Formula  Symmetry  Method  Atomic volume [A^3/atom]  experiment
rutile MgF2  P42/mnm  optB88-vdW  11.3  volume 10.87 Å³/atom (diffraction)